Computed values

| Formula | Symmetry | System | Theory | Result | lab value |
|---|---|---|---|---|---|
| Fe₅PdPt₆ | Cmmm, #65 | - | TM | D(E) averaged from about 0.4 eV below to about 0.4 eV above E_F 0.764 states/eV per atom; spin polarization near the Fermi level -44.71 %; largest atomic spin magnetic moment 3.183 Bohr magnetons | - |
| TiSn3S2Se4Te2 | P3m1 | on the lattice of TiMo3S2Se4Te2 | rev-vdW-DF2 | D(E) averaged from about 0.4 eV below to about 0.4 eV above E_F 0.655 states/eV per atom | - |
| Ga4Al3NSb6 | R3m | - | DFT (PBEsol) | D(E) averaged from about 0.4 eV below to about 0.4 eV above E_F 0.106 states/eV per atom | - |
| Y3P2Bi | P-3m1 | at 1 GPa | MVS | D(E) averaged from about 0.4 eV below to about 0.4 eV above E_F 0.193 states/eV per atom | - |
| NiSi₃Ta₂ | Fmmm, #69 | in the unit cell of Zr₂NiSi₃ | DFT-LDA | D(E) averaged from about 0.4 eV below to about 0.4 eV above E_F 0.570 states/eV per atom | - |
| Al₈Fe₄La | I4/mmm, #139 | magnetic moments reversed on every other (110) plane | r2SCAN meta-GGA | D(E) averaged from about 0.4 eV below to about 0.4 eV above E_F 0.547 states/eV per atom; largest atomic spin magnetic moment 2.159 Bohr magnetons; total energy with respect to the ferromagnetically initialised solution 6.06 meV per Fe atom | - |
| Au₂Si₂U | I4/mmm, #139 | - | r2SCAN meta-GGA | D(E) averaged from about 0.4 eV below to about 0.4 eV above E_F 0.542 states/eV per atom; largest atomic spin magnetic moment 2.603 Bohr magnetons | ordered moment 0.9 μB (tetragonal ThCr2Si2 type, single crystal, for U, 2 K, single-crystal neutron diffraction with bulk magnetization) |
| N₂NbY | P6₃/mmc, #194 | - | v2-sregTM | D(E) averaged from about 0.4 eV below to about 0.4 eV above E_F 0.029 states/eV per atom | - |
| CoHfSi | Pnma, #62 | (010) plane strained biaxially by +2% | WC | D(E) averaged from about 0.4 eV below to about 0.4 eV above E_F 0.690 states/eV per atom | - |
| CNNbW | P4/mmm, #123 | - | r2SCAN meta-GGA | D(E) averaged from about 0.4 eV below to about 0.4 eV above E_F 0.496 states/eV per atom | - |
| Ge3NbO8 | Cmmm | on the lattice of Hf3NbO8 | DFT-LDA | D(E) averaged from about 0.4 eV below to about 0.4 eV above E_F 0.158 states/eV per atom | - |
| AgAu3O4 | P1 | - | DFT-LDA | D(E) averaged from about 0.4 eV below to about 0.4 eV above E_F 0.259 states/eV per atom | - |